Computed values

When Cd2HgZnTe4 [P3m1] (+2.25% shear strain between [0001] and [11-20]) is calculated with HSE, the theoretical band gap is 1.0 eV.
We ran CAM-B3LYP on NaSrAs [F-43m] and found that its theoretical band gap is 4.5 eV.
We ran HISS on Zn2Hg2SeTe3 [P3m1] and found that its theoretical band gap is 0.7 eV.
When MgLaCu2Ge2 [P-3m1, trigonal] (same cell size and shape as MgLaPd2Ge2) is calculated with vdW-DF-cx, the theoretical band gap is 0.0 eV.
We ran LMBJ on tetragonal BaO2 (uniaxial [001] strain of +1.5%, laterally clamped) and found that its theoretical band gap is 4.2 eV.
When Be2Sn2P3As [C2, monoclinic] is calculated with TPSSh, the theoretical band gap is 1.4 eV.
We ran HSE on PbCd5Te2S4 [P1] and found that its theoretical band gap is 2.1 eV.
We ran GGA-PBEsol on chalcopyrite BeSiP2 and found that its theoretical band gap is 1.0 eV.
We ran r²SCAN on MgZn4Te2Se3 [P1, triclinic] and found that its theoretical band gap is 1.9 eV.
When Sc2HfNbGe2 [P-4m2, tetragonal] is calculated with LAK, the theoretical band gap is 0.0 eV.
We ran DSH+SOC on InGa6P7 [R3m, rhombohedral] (biaxial ε_∥ = -1%, (0001) plane) and found that its theoretical band gap is 1.9 eV.
When Pd8Te [I4/mmm] is calculated with HSE, the theoretical band gap is 0.0 eV.
When SnI2 [P3m1, trigonal] is calculated with evGW0@r²SCAN, the theoretical band gap is 2.8 eV. Measurements on SnI2 (C2/m) find an optical gap of 2.57 eV (the direct exciton band, at 13 K, by polarised reflectivity, on a single crystal).
When BiAs3S6 [P21/m] is calculated with HSE06+D3(BJ), the theoretical band gap is 1.4 eV.
We ran rVV10 on LuTaS4 [C2/c, monoclinic] and found that its theoretical band gap is 0.5 eV.
When BaCaZnS3 [Cmcm, orthorhombic] is calculated with LAK, the theoretical band gap is 2.8 eV.
We ran r²SCAN on Hf2SnPtS8 [P3m1, trigonal] and found that its theoretical band gap is 1.1 eV.
We ran M05-2X on BaB2HfO6 [R-3] and found that its theoretical band gap is 9.8 eV.
When Al5P2As2Sb [Imm2, orthorhombic] is calculated with HSE, the theoretical band gap is 1.6 eV.
When NiY2GeO6 [R-3, rhombohedral] is calculated with GW (G0W0 from r²SCAN), the theoretical band gap is 4.9 eV.
When hafnon (HfSiO4) (biaxial ε_∥ = +1%, (001) plane) is calculated with HSE, the theoretical band gap is 7.1 eV. When unstrained HfSiO4 (amorphous) is measured, the band gap is 6.0 eV.
When Rb2InBiI6 [R-3, rhombohedral] is calculated with LDA, the theoretical band gap is 0.7 eV.
When ScRuCo2C [P4/mmm, tetragonal] is calculated with HISS, the theoretical band gap is 0.0 eV.
We ran HISS on Ba4Sr6PdPt [C2/m, monoclinic] and found that its theoretical band gap is 0.0 eV.